First-principles data

PbPd2Mn in Fm-3m (+2.4% (001) biaxial strain, out-of-plane dimension fixed) was studied in PBEsol, where its lowest optical phonon at the zone centre (negative if imaginary) equals 79.81 cm⁻¹.

VTiS4 in P2/m was studied in r²SCAN, where its net moment equals 0.17 μB/atom.

Within r²SCAN, aluminum monoxycarbide (Al2CO) in R-3m (pressurized to 3 GPa) is found to have a calculated smallest direct gap of 1.278 eV.

Within HSE06, Ti6O in P-31m is found to have a density of states within about 0.2 eV of the Fermi level of 0.451 states/eV per atom.

GaInZrY in P4mm was studied in AM05+SOC, where its density of states within about 0.2 eV of the Fermi level equals 0.942 states/eV per atom.

TlHfS2Cl in P21/m (-1.5% uniaxial strain along [010]) was studied in r²SCAN, where its longest distance from S to its first shell of neighbours equals 2.591 Å and its mean transverse strain equals 0.383 %.

Within SG4, Zn2HgCdSe4 in P-42m is found to have an energy of formation of -0.48 eV/atom.

Al2RbKS4 in Pm was studied in SG4, where its highest zone-centre vibration of the computed cell equals 532.0 cm⁻¹.

BiTlAg2I4Br2 in P1 was studied in MACE-MPA-0+D3(BJ) (machine-learned potential), where its bulk modulus equals 16 GPa.

Within WC, Ni2CuPt in P4/mmm (remark: doubtful: it includes the strain energy of another functional's geometry) is found to have an energy of mixing from PtNi3 and PtCu3 in the Pm-3m structure of 34.39 meV/atom.

PbSi6C in P3m1 was studied in PBEsol, where its density of states within about 0.2 eV of the Fermi level equals 0.239 states/eV per atom.

Within PBEsol, La4NiIr3 in Pm is found to have a bulk modulus of 46 GPa.

Ga2NiHf6 in P-62m was studied in HSE06 (remark: without LO-TO splitting), where its top optical phonon equals 219 cm-1.

Within HSE06, Cs2Cd2SSe2 in C2/m (+1% biaxial strain in the (100) plane) (remark: without LO-TO splitting) is found to have a top optical phonon of 327 cm-1.

Within PBEsol, Zn2SSe in I-42d ((110) in-plane biaxial strain of -0.5%) is found to have a lowest optical phonon at the zone centre (negative if imaginary) of 75.31 cm⁻¹.

Cd3PbTe4 in Cm was studied in r2SCANh, where its calculated smallest direct gap equals 1.997 eV.

Au2KPSe4 in I222 was studied in r2SCAN+D3(BJ) (remark: doubtful: it includes the strain energy of another functional's geometry), where its energy of formation equals -0.38 eV/atom.

Ge3S2BrCl in Cm was studied in LDA (remark: doubtful: it includes the strain energy of another functional's geometry), where its energy of formation equals -0.57 eV/atom.

GeSiC in Imm2 was studied in HSE06, where its volume equals 14.2 Å³/atom.

Ga2InN2As in Imm2 ((001) in-plane biaxial strain of +0.75%) was studied in r2SCAN+D4, where its density of states within about 0.2 eV of the Fermi level equals 0.099 states/eV per atom.

TiSc2O5 in Cmcm was studied in PBEsol (remark: without LO-TO splitting), where its top optical phonon equals 763 cm-1.

Al2In5Sb7 in R3m was studied in r²SCAN, where its hole mass (harmonic mean over directions) equals 0.078 m_e.

BiCaBaSbO6 in R3 was studied in r2SCAN+D3(BJ)-ATM, where its mean electron mass equals 0.48 m_e.

Within r²SCAN, InScF6 in Fm-3m (remark: without LO-TO splitting) is found to have a top optical phonon of 645 cm-1.

Measurements on Cu2AgPS4 (Pmn21) find a = 7.632, b = 6.292, c = 6.176 Å (single crystal, 293 K, single-crystal X-ray diffraction, on the paper's own axes). Cu2AgPS4 in Pmn2_1 was studied in r²SCAN, where its lattice constant a equals 7.634 Å, its lattice constant b equals 6.268 Å, its lattice constant c equals 6.175 Å, its density equals 4.430 g/cm³, its mean distance to the nearest neighbour equals 2.183 Å and its shortest distance from P to its first shell of neighbours equals 2.077 Å.

Nb4AsP3 in Cm was studied in PBEsol, where its bulk modulus equals 196 GPa.

Within MS2, Al3Ru3W2 in P-6m2 (same cell size and shape as W2Ru3Ir3) is found to have a density of states within about 0.2 eV of the Fermi level of 0.629 states/eV per atom.

In the lab, Cu3SbS4 (I-42m) shows a formation enthalpy of -200 kJ/mol, or -0.259 eV/atom (298 K, EMF). Within PBEsol, famatinite Cu3SbS4 in I-42m is found to have an energy of formation of -0.27 eV/atom.

BaAgBr6 in R-3m was studied in HSE06, where its calculated band gap equals 0.00 eV.

Within r²SCAN, GaYO2S in P4mm is found to have a volume of 15.4 Å³/atom.

Within rVV10, Sc2SiGeSe6 in R3 (remark: doubtful: two programs disagree under rVV10) is found to have a hole mass (harmonic mean over directions) of 0.535 m_e.

Within PBEsol+D3(BJ), KCdP in P63/mmc is found to have an elastic Debye temperature of 285.4 K.